Relaxed structures from a DFT study of interstitial W in InP (F-43m)

They can include metastable forms and reference structures, such as a clean host or a free molecule. Learned potentials proposed many of the starting structures, and made any amorphous part.

A periodic cell (In27P27W, charge +4), relaxed in DD-RSH-CAM:
55
Lattice="-8.8286 0 8.8286 0 8.8286 8.8286 -8.8286 8.8286 0" pbc="T T T"
In -2.909 2.951 0.047
In -0.084 0.139 0.071
In -5.908 5.909 0.248
In -2.867 0.133 2.855
In -0.052 2.937 2.888
In -5.866 2.946 2.982
In -8.811 5.904 2.954
In -2.959 5.856 2.973
In -5.907 8.801 2.953
P -4.422 4.412 4.431
P -7.349 7.341 4.42
P -10.281 10.314 4.449
In -5.89 0.16 5.887
In -2.971 2.947 5.872
In -8.798 2.952 5.905
In -11.527 5.907 5.862
In -5.884 5.887 5.886
In -0.226 5.91 5.907
In -8.815 8.801 5.864
In -2.95 8.804 5.91
In -5.884 11.498 5.882
P -7.344 4.416 7.347
P -4.416 7.342 7.352
P -10.266 7.382 7.404
P -7.392 10.246 7.398
P -13.219 10.3 7.384
P -10.332 13.196 7.387
In -5.901 2.953 8.799
In -8.805 5.856 8.811
In -2.954 5.904 8.813
In -11.759 8.84 8.841
In -5.859 8.8 8.818
In -8.83 11.766 8.832
P -10.301 4.452 10.302
P -13.192 7.381 10.337
P -7.4 7.387 10.27
P -16.149 10.316 10.317
P -10.3 10.308 10.298
P -4.45 10.32 10.283
P -13.213 13.201 10.264
P -7.383 13.189 10.343
P -10.296 16.171 10.297
In -5.867 5.912 11.54
In -8.843 8.846 11.757
In -11.766 11.768 11.764
P -10.325 7.386 13.203
P -13.198 10.246 13.201
P -7.384 10.3 13.222
P -10.257 13.194 13.21
P -13.295 16.023 13.319
P -16.046 13.295 13.381
W -14.71 14.68 14.718
P -13.372 13.308 16.05
P -16.11 16.02 16.138
P -10.325 10.329 16.153

A periodic cell (In27P27W, charge +4, net moment 2 μB), relaxed in DD-RSH-CAM:
55
Lattice="-8.8286 0 8.8286 0 8.8286 8.8286 -8.8286 8.8286 0" pbc="T T T"
In -0.102 0.12 0.099
In -2.895 2.922 0.06
In -5.892 5.895 0.25
In -2.846 0.117 2.839
In -0.056 2.908 2.874
In -5.873 2.952 2.98
In -8.804 5.884 2.971
In -2.961 5.862 2.978
In -5.894 8.8 2.969
P -4.421 4.409 4.431
P -7.35 7.342 4.423
P -10.281 10.302 4.453
In -5.886 0.19 5.886
In -8.804 2.957 5.899
In -2.963 2.955 5.876
In -11.544 5.906 5.871
In -5.884 5.885 5.887
In -0.219 5.905 5.897
In -8.806 8.801 5.876
In -2.962 8.805 5.899
In -5.888 11.547 5.883
P -7.345 4.411 7.347
P -4.416 7.343 7.35
P -10.265 7.383 7.402
P -13.206 10.304 7.388
P -7.386 10.263 7.39
P -10.321 13.2 7.386
In -5.893 2.955 8.796
In -8.803 5.862 8.802
In -2.963 5.885 8.8
In -11.756 8.834 8.848
In -5.871 8.802 8.804
In -8.83 11.763 8.838
P -10.298 4.456 10.302
P -13.191 7.384 10.349
P -7.401 7.389 10.257
P -16.138 10.3 10.313
P -10.3 10.305 10.3
P -4.456 10.307 10.287
P -13.211 13.198 10.262
P -7.384 13.191 10.345
P -10.296 16.133 10.301
In -5.878 5.9 11.531
In -8.843 8.839 11.752
In -11.766 11.765 11.762
P -10.329 7.389 13.204
P -13.208 10.265 13.212
P -7.391 10.304 13.216
P -10.271 13.198 13.216
P -16.089 13.309 13.326
P -13.31 16.06 13.305
W -14.713 14.704 14.716
P -13.337 13.313 16.104
P -16.101 16.055 16.138
P -10.318 10.311 16.15

A periodic cell (In27P27W, charge +2), relaxed in DD-RSH-CAM with forces of up to 0.12 eV/Å left:
55
Lattice="-8.8286 0 8.8286 0 8.8286 8.8286 -8.8286 8.8286 0" pbc="T T T"
In -0.03 0.029 0.008
In -2.925 2.927 0.024
In -5.995 5.976 0.057
In -0.055 2.93 2.889
In -5.877 3.036 2.913
In -2.949 5.894 2.947
In -5.912 8.772 2.917
In -8.846 5.901 2.955
P -4.419 4.455 4.42
P -7.38 7.353 4.423
P -10.327 10.297 4.426
In -11.734 5.977 5.811
In -5.872 0.489 5.918
In -8.867 3.032 5.915
In -2.909 3.032 5.868
In -5.899 5.908 5.895
In -8.899 8.773 5.881
In -2.915 8.761 5.908
In -5.937 11.343 5.904
In -0.058 5.96 5.997
P -7.372 4.458 7.379
P -10.354 7.343 7.404
P -4.42 7.344 7.378
P -10.28 13.262 7.4
P -7.451 10.145 7.457
P -13.153 10.507 7.474
In -2.958 5.885 8.84
In -11.789 8.869 8.842
In -8.842 11.761 8.85
In -5.916 3.045 8.889
In -8.836 5.901 8.854
In -5.889 8.755 8.892
P -10.323 4.428 10.293
P -13.234 7.344 10.271
P -16.174 10.292 10.293
P -10.309 10.307 10.334
P -4.456 10.312 10.3
P -7.396 13.276 10.281
P -10.318 16.185 10.305
P -7.378 7.329 10.38
P -13.226 13.274 10.359
In -8.821 8.859 11.804
In -2.976 8.855 11.754
In -11.789 11.766 11.802
In -14.604 14.81 11.773
P -10.264 7.334 13.236
P -13.196 10.168 13.203
P -7.435 10.477 13.179
P -10.339 13.273 13.237
P -16.09 13.082 13.408
P -13.419 16.317 13.492
W -14.738 14.412 14.698
P -15.965 16.28 15.973
P -13.414 13.141 16.056
P -10.303 10.298 16.161

A periodic cell (In27P27W, charge +2, net moment 2 μB), relaxed in DD-RSH-CAM:
55
Lattice="-8.8286 0 8.8286 0 8.8286 8.8286 -8.8286 8.8286 0" pbc="T T T"
In -5.936 5.904 0.187
In -2.906 0.113 2.883
In -8.831 5.89 2.948
In -5.915 8.814 2.944
In -5.873 2.941 2.97
In -2.96 5.873 2.965
P -4.425 4.411 4.43
P -7.361 7.341 4.416
P -10.277 10.334 4.423
In -11.581 5.901 5.844
In -5.886 0.089 5.887
In -8.804 2.935 5.904
In -2.964 2.939 5.876
In -5.888 5.891 5.89
In -0.172 5.896 5.928
In -8.835 8.814 5.862
In -2.942 8.81 5.914
In -5.9 11.561 5.881
P -7.345 4.407 7.354
P -4.412 7.341 7.365
P -10.274 7.369 7.386
P -7.386 10.238 7.39
P -13.232 10.288 7.368
P -10.334 13.189 7.39
In -5.894 2.936 8.811
In -11.779 3.02 8.827
In -8.807 5.873 8.818
In -2.946 5.887 8.83
In -11.775 8.822 8.833
In -5.863 8.81 8.835
In -8.833 11.747 8.836
In -8.891 0.109 8.873
P -10.307 4.456 10.297
P -13.225 7.367 10.329
P -7.375 7.368 10.29
P -16.179 10.331 10.325
P -10.301 10.277 10.303
P -4.431 10.342 10.268
P -13.213 13.19 10.274
P -7.389 13.189 10.342
P -10.304 16.184 10.303
In -5.844 5.897 11.608
In -8.843 3.012 11.754
In -8.83 8.826 11.776
In -11.77 11.744 11.774
P -10.318 7.368 13.228
P -13.219 10.239 13.223
P -7.364 10.29 13.238
P -10.262 13.183 13.218
P -13.203 16.092 13.238
P -16.068 13.294 13.371
W -14.711 14.788 14.713
P -13.379 13.32 16.051
P -10.335 10.34 16.176
P -16.198 16.094 16.215

A periodic cell (In27P27W, charge +2, net moment 4 μB), relaxed in DD-RSH-CAM with forces of up to 0.12 eV/Å left:
55
Lattice="-8.8286 0 8.8286 0 8.8286 8.8286 -8.8286 8.8286 0" pbc="T T T"
In -0.055 0.1 0.051
In -5.909 5.898 0.142
In -2.896 0.102 2.892
In -5.898 8.803 2.945
In -5.881 2.955 2.954
In -8.826 5.893 2.953
In -2.955 5.86 2.956
P -4.424 4.407 4.426
P -7.356 7.345 4.419
P -10.278 10.318 4.44
In -5.885 0.158 5.891
In -8.821 2.954 5.895
In -2.952 2.955 5.883
In -11.635 5.896 5.87
In -5.888 5.886 5.889
In -0.139 5.892 5.903
In -8.832 8.802 5.878
In -2.944 8.802 5.898
In -5.891 11.568 5.887
P -7.349 4.404 7.354
P -4.416 7.346 7.359
P -10.283 7.358 7.388
P -7.39 10.239 7.392
P -13.216 10.311 7.387
P -10.317 13.213 7.388
In -11.777 2.965 8.83
In -5.89 2.953 8.825
In -8.819 5.861 8.82
In -2.95 5.892 8.825
In -11.767 8.818 8.839
In -5.878 8.801 8.831
In -8.833 11.752 8.836
P -10.302 4.42 10.301
P -13.219 7.357 10.323
P -7.386 7.358 10.284
P -16.165 10.316 10.324
P -10.297 10.283 10.305
P -4.44 10.319 10.278
P -13.215 13.213 10.288
P -7.385 13.214 10.323
P -10.302 16.179 10.304
In -5.87 5.894 11.634
In -8.83 2.964 11.771
In -8.833 8.819 11.771
In -11.768 11.749 11.772
P -10.32 7.357 13.218
P -13.214 10.24 13.217
P -7.381 10.315 13.223
P -10.284 13.212 13.221
P -13.23 16.16 13.23
P -16.107 13.25 13.324
W -14.71 14.831 14.721
P -13.329 13.25 16.106
P -10.327 10.32 16.165
P -16.203 16.16 16.2

A periodic cell (In27P27W), relaxed in DD-RSH-CAM:
55
Lattice="-8.8286 0 8.8286 0 8.8286 8.8286 -8.8286 8.8286 0" pbc="T T T"
In -0.173 2.837 2.943
In -5.893 3.038 2.903
In -5.922 8.797 2.875
P -4.409 4.445 4.421
P -7.379 7.359 4.407
P -10.476 10.168 4.407
In -5.963 11.419 5.75
In -11.738 5.989 5.839
In -8.854 3.03 5.913
In -2.897 3.006 5.877
In -5.9 5.904 5.89
In -2.868 8.74 5.877
In -8.924 8.776 5.866
In -8.703 14.587 5.912
In -5.762 0.53 6.043
P -7.35 4.445 7.403
P -10.314 7.326 7.44
P -4.406 7.348 7.355
P -7.427 10.187 7.367
P -10.245 13.248 7.367
P -13.081 10.575 7.599
In -14.791 5.997 8.831
In -5.904 8.783 8.839
In -8.806 11.76 8.833
In -11.742 14.707 8.796
In -8.812 5.878 8.909
In -11.734 8.858 8.893
In -14.762 11.879 8.997
P -10.356 4.384 10.278
P -13.209 7.329 10.292
P -16.264 10.256 10.267
P -4.484 10.335 10.259
P -13.139 13.281 10.347
P -7.379 13.308 10.262
P -10.335 16.209 10.275
P -7.308 7.32 10.38
P -10.213 10.281 10.377
In -3.174 8.716 11.731
In -8.861 14.753 11.746
In -11.734 5.897 11.794
In -11.737 11.751 11.803
In -14.614 14.682 11.805
In -8.741 8.812 11.865
P -16.022 12.933 13.022
P -13.158 10.14 13.178
P -7.362 10.454 13.243
P -10.319 13.297 13.246
P -10.181 7.266 13.29
P -13.435 16.327 13.568
W -14.809 14.47 14.649
P -13.409 13.219 15.985
P -15.926 16.379 16.036
P -10.333 10.331 16.144
In -8.857 8.775 17.526
In -11.84 11.793 17.602

A periodic cell (In27P27W, charge -1, net moment 3 μB), relaxed in DD-RSH-CAM:
55
Lattice="-8.8286 0 8.8286 0 8.8286 8.8286 -8.8286 8.8286 0" pbc="T T T"
In -3.705 6.639 3.663
P -4.487 4.333 4.442
P -7.385 7.312 4.4
P -10.275 10.275 4.35
W -5.36 8.359 5.275
In -2.922 2.91 5.811
In -8.865 8.767 5.829
In -6.03 5.646 5.955
P -7.282 10.209 7.249
P -10.28 7.285 7.305
P -4.466 7.346 7.31
P -13.226 10.282 7.295
P -10.259 13.206 7.269
P -7.493 4.333 7.453
In -2.907 5.892 8.699
In -11.722 8.805 8.709
In -8.754 11.738 8.706
In -5.864 2.917 8.781
In -5.866 8.778 8.842
In -11.691 3.037 8.919
In -8.969 5.815 8.94
P -13.178 7.319 10.11
P -10.222 10.252 10.18
P -16.242 10.354 10.233
P -13.206 13.249 10.197
P -7.309 13.202 10.214
P -10.283 16.151 10.232
P -7.347 7.297 10.259
P -4.384 10.278 10.255
P -10.517 4.602 10.504
In -14.655 8.874 11.446
In -11.676 11.781 11.595
In -8.928 3.028 11.66
In -8.773 8.805 11.702
In -2.921 8.803 11.72
In -5.864 11.734 11.716
In -14.689 14.671 11.721
In -8.771 14.697 11.67
P -10.259 13.225 13.15
P -10.169 7.331 13.185
P -7.343 10.279 13.196
P -13.081 10.361 13.151
P -16.14 13.162 13.172
P -13.222 16.149 13.191
In -14.629 11.728 14.623
In -17.585 14.655 14.63
In -11.752 14.664 14.648
In -5.869 8.803 14.658
In -11.49 8.87 14.693
In -8.839 11.744 14.657
P -13.19 13.172 16.128
P -16.16 16.146 16.128
P -10.251 10.356 16.251
In -14.663 14.662 17.554
In -17.619 17.622 17.611

A periodic cell (In27P27W, charge +1, net moment 1 μB), relaxed in DD-RSH-CAM with forces of up to 0.14 eV/Å left:
55
Lattice="-8.8286 0 8.8286 0 8.8286 8.8286 -8.8286 8.8286 0" pbc="T T T"
In -5.957 5.955 0.026
In -0.081 2.889 2.88
In -5.878 3.032 2.909
In -5.913 8.77 2.878
P -4.402 4.45 4.415
P -7.375 7.344 4.403
P -10.365 10.252 4.405
In -11.745 5.946 5.831
In -5.915 11.35 5.833
In -8.867 3.025 5.907
In -2.871 3.039 5.864
In -5.894 5.902 5.885
In -2.892 8.749 5.895
In -8.897 8.772 5.864
In -5.808 0.496 5.972
In -8.79 14.743 5.979
P -7.361 4.446 7.378
P -10.331 7.328 7.399
P -4.408 7.334 7.367
P -7.423 10.151 7.414
P -10.242 13.271 7.393
P -13.096 10.539 7.509
In -8.812 11.751 8.837
In -2.984 11.785 8.807
In -11.769 14.699 8.825
In -5.915 3.035 8.912
In -8.827 5.889 8.864
In -5.887 8.756 8.87
In -11.754 8.856 8.851
P -10.335 4.402 10.278
P -13.207 7.328 10.271
P -16.206 10.26 10.256
P -10.252 10.281 10.343
P -4.466 10.316 10.282
P -7.383 13.284 10.272
P -10.329 16.195 10.286
P -7.346 7.313 10.371
P -13.196 13.266 10.353
In -3.049 8.804 11.748
In -11.744 5.897 11.781
In -8.773 8.831 11.831
In -11.757 11.745 11.787
In -14.627 14.734 11.787
In -8.855 14.735 11.756
P -13.166 10.133 13.171
P -7.392 10.457 13.213
P -10.331 13.276 13.228
P -10.223 7.31 13.261
P -16.082 12.976 13.278
P -13.414 16.302 13.518
W -14.821 14.44 14.635
P -13.416 13.175 16.01
P -15.929 16.34 16.045
P -10.328 10.319 16.153
In -8.864 8.808 17.577

A periodic cell (In27P27W, charge +3, net moment 1 μB), relaxed in DD-RSH-CAM:
55
Lattice="-8.8286 0 8.8286 0 8.8286 8.8286 -8.8286 8.8286 0" pbc="T T T"
In -5.901 5.87 0.198
In -2.899 0.148 2.883
In -8.837 5.914 2.942
In -5.913 8.793 2.938
In -5.881 2.96 2.973
In -2.958 5.865 2.961
P -4.425 4.42 4.428
P -7.363 7.341 4.415
P -10.276 10.338 4.445
In -5.893 0.165 5.884
In -8.809 2.961 5.901
In -2.965 2.961 5.878
In -11.579 5.876 5.878
In -5.889 5.895 5.886
In -0.182 5.88 5.894
In -8.84 8.797 5.863
In -2.935 8.794 5.914
In -5.881 11.46 5.896
P -7.348 4.422 7.351
P -4.413 7.34 7.362
P -10.284 7.364 7.392
P -7.404 10.207 7.413
P -13.22 10.31 7.379
P -10.325 13.205 7.394
In -11.772 2.981 8.841
In -5.891 2.963 8.804
In -8.814 5.864 8.821
In -2.938 5.914 8.831
In -11.772 8.828 8.834
In -5.862 8.79 8.842
In -8.834 11.747 8.834
In -8.887 0.149 8.881
P -10.306 4.44 10.3
P -13.216 7.363 10.319
P -7.386 7.364 10.294
P -16.15 10.337 10.324
P -10.306 10.287 10.3
P -4.453 10.342 10.277
P -13.204 13.206 10.274
P -7.4 13.198 10.338
P -10.301 16.216 10.301
In -5.878 5.874 11.594
In -8.848 2.972 11.745
In -8.838 8.832 11.766
In -11.772 11.749 11.771
P -10.314 7.367 13.216
P -13.195 10.208 13.198
P -7.388 10.312 13.222
P -10.271 13.2 13.208
P -13.242 16.074 13.271
P -16.003 13.279 13.433
W -14.717 14.83 14.715
P -13.42 13.299 16.013
P -10.331 10.342 16.158
P -16.163 16.073 16.188

A periodic cell (In27P27W, charge +3, net moment 3 μB), relaxed in DD-RSH-CAM:
55
Lattice="-8.8286 0 8.8286 0 8.8286 8.8286 -8.8286 8.8286 0" pbc="T T T"
In -2.921 2.95 0.031
In -0.077 0.11 0.068
In -5.895 5.884 0.193
In -2.88 0.109 2.87
In -0.044 2.939 2.898
In -5.882 2.962 2.965
In -8.82 5.891 2.956
In -2.962 5.871 2.967
In -5.901 8.8 2.956
P -4.423 4.413 4.427
P -7.359 7.342 4.418
P -10.283 10.316 4.449
In -5.891 0.192 5.886
In -8.812 2.963 5.895
In -2.962 2.963 5.884
In -11.584 5.881 5.883
In -5.888 5.89 5.888
In -0.183 5.883 5.892
In -8.821 8.802 5.876
In -2.951 8.8 5.904
In -5.884 11.544 5.892
P -7.349 4.414 7.352
P -4.415 7.34 7.36
P -10.273 7.371 7.392
P -7.388 10.241 7.396
P -13.215 10.314 7.389
P -10.322 13.206 7.392
In -5.89 2.963 8.812
In -8.809 5.87 8.813
In -2.954 5.891 8.821
In -11.766 8.824 8.839
In -5.87 8.8 8.824
In -8.835 11.749 8.836
P -10.306 4.447 10.299
P -13.213 7.372 10.332
P -7.386 7.373 10.279
P -16.153 10.315 10.319
P -10.303 10.286 10.302
P -4.448 10.321 10.284
P -13.212 13.206 10.282
P -7.391 13.203 10.329
P -10.3 16.168 10.304
In -5.883 5.884 11.591
In -8.84 8.827 11.764
In -11.769 11.749 11.77
P -10.324 7.372 13.218
P -13.209 10.241 13.215
P -7.391 10.317 13.214
P -10.275 13.203 13.214
P -16.087 13.265 13.347
P -13.257 16.118 13.279
W -14.727 14.799 14.705
P -13.343 13.288 16.089
P -10.323 10.322 16.157
P -16.155 16.118 16.175

A periodic cell (In27P27W, charge +2, net moment 4 μB), relaxed in HSE06 with forces of up to 0.18 eV/Å left:
55
Lattice="-8.8286 0 8.8286 0 8.8286 8.8286 -8.8286 8.8286 0" pbc="T T T"
In -2.939 2.94 0.004
In -5.879 5.866 0.127
In -2.858 0.108 2.899
In -5.879 2.954 2.945
In -8.821 5.896 2.947
In -2.952 5.86 2.947
In -5.881 8.801 2.956
P -4.42 4.409 4.418
P -7.354 7.346 4.419
P -10.259 10.328 4.459
In -5.9 0.161 5.855
In -8.833 2.962 5.885
In -2.959 2.957 5.884
In -11.655 5.874 5.891
In -5.884 5.884 5.883
In -0.148 5.932 5.928
In -8.817 8.799 5.89
In -2.94 8.8 5.894
In -5.856 11.573 5.927
P -7.357 4.413 7.346
P -4.416 7.345 7.357
P -10.29 7.362 7.381
P -7.383 10.25 7.402
P -13.232 10.308 7.371
P -10.316 13.219 7.378
In -5.888 2.966 8.81
In -8.83 5.859 8.815
In -2.945 5.897 8.821
In -11.776 8.825 8.829
In -5.878 8.8 8.832
In -8.836 11.76 8.836
In -8.856 0.106 8.89
P -10.298 4.412 10.303
P -13.218 7.358 10.317
P -7.401 7.366 10.279
P -16.134 10.323 10.331
P -10.32 10.299 10.293
P -4.434 10.3 10.293
P -13.223 13.228 10.283
P -7.381 13.216 10.317
P -10.289 16.184 10.295
In -5.836 5.961 11.612
In -8.823 2.953 11.762
In -8.851 8.836 11.757
In -11.778 11.766 11.772
P -10.318 7.36 13.212
P -13.205 10.251 13.225
P -7.399 10.325 13.206
P -10.292 13.226 13.215
P -16.081 13.228 13.337
P -13.213 16.184 13.252
W -14.802 14.829 14.64
P -13.297 13.262 16.127
P -10.308 10.305 16.163
P -16.17 16.161 16.214

A periodic cell (In27P27W, charge +1, atomic moments summing to 2.3 μB), relaxed in r2SCAN+rVV10 with forces of up to 0.21 eV/Å left:
55
Lattice="-8.8286 0 8.8286 0 8.8286 8.8286 -8.8286 8.8286 0" pbc="T T T"
In -5.904 5.902 0.13
In -0.047 2.932 2.911
In -5.885 2.962 2.957
In -8.838 5.912 2.966
In -2.954 5.879 2.957
In -5.909 8.838 2.967
P -4.423 4.42 4.432
P -7.371 7.367 4.438
P -10.33 10.293 4.415
In -5.854 0.167 5.896
In -2.965 2.943 5.891
In -8.833 2.97 5.903
In -11.68 5.921 5.918
In -5.895 5.901 5.896
In -0.175 5.879 5.945
In -8.868 8.826 5.891
In -2.941 8.825 5.901
In -5.909 11.568 5.962
P -7.364 4.432 7.37
P -10.296 7.38 7.43
P -4.416 7.359 7.362
P -7.42 10.234 7.438
P -13.232 10.352 7.439
P -10.354 13.208 7.42
In -8.794 0.029 8.801
In -8.82 5.891 8.85
In -2.965 5.898 8.838
In -5.881 8.815 8.837
In -5.898 3.003 8.861
In -11.774 8.858 8.88
In -8.853 11.768 8.875
P -10.319 4.424 10.291
P -13.236 7.381 10.345
P -7.372 7.39 10.299
P -16.174 10.312 10.304
P -4.438 10.338 10.269
P -7.39 13.234 10.341
P -13.245 13.282 10.328
P -10.268 16.179 10.262
P -10.32 10.319 10.365
In -5.818 6.018 11.686
In -2.92 8.872 11.667
In -8.828 8.836 11.796
In -11.803 11.811 11.814
P -10.318 7.364 13.24
P -7.379 10.332 13.244
P -13.234 10.276 13.254
P -10.3 13.257 13.261
P -13.143 16.317 13.372
P -16.315 13.069 13.474
W -14.817 14.631 14.364
P -13.371 13.314 16.135
P -16.107 16.128 16.123
P -10.302 10.31 16.181
In -11.794 11.82 17.619

A periodic cell (In27P27W, charge +2, net moment 4 μB), relaxed in DD-RSH-CAM with forces of up to 0.30 eV/Å left:
55
Lattice="-8.8286 0 8.8286 0 8.8286 8.8286 -8.8286 8.8286 0" pbc="T T T"
In -2.933 2.94 0.005
In -5.876 5.884 0.145
In -2.865 0.094 2.865
In -5.877 2.957 2.957
In -8.819 5.896 2.96
In -2.949 5.865 2.955
In -5.888 8.808 2.957
P -4.417 4.41 4.426
P -7.354 7.35 4.423
P -10.279 10.313 4.432
In -5.866 0.156 5.861
In -8.824 2.965 5.897
In -2.951 2.952 5.88
In -11.664 5.903 5.89
In -5.885 5.893 5.89
In -0.149 5.914 5.908
In -8.832 8.812 5.88
In -2.948 8.812 5.897
In -5.874 11.582 5.917
P -7.35 4.416 7.353
P -4.414 7.349 7.359
P -10.295 7.373 7.386
P -13.213 10.307 7.384
P -7.397 10.251 7.397
P -10.321 13.215 7.379
In -5.888 2.958 8.813
In -8.834 5.869 8.814
In -2.955 5.889 8.82
In -5.884 8.807 8.825
In -8.83 11.777 8.845
In -8.836 0.079 8.852
In -11.756 8.845 8.856
P -10.302 4.414 10.297
P -13.206 7.369 10.325
P -7.407 7.375 10.275
P -16.144 10.306 10.312
P -10.3 10.322 10.319
P -4.439 10.303 10.282
P -13.232 13.224 10.289
P -7.374 13.221 10.332
P -10.28 16.165 10.277
In -5.859 5.945 11.616
In -8.832 2.939 11.744
In -8.84 8.845 11.774
In -11.775 11.786 11.79
P -10.32 7.37 13.214
P -13.217 10.262 13.225
P -7.382 10.324 13.225
P -10.286 13.238 13.239
P -13.236 16.178 13.23
P -16.136 13.225 13.325
W -14.75 14.748 14.633
P -13.314 13.248 16.142
P -10.306 10.301 16.16
P -16.151 16.145 16.182
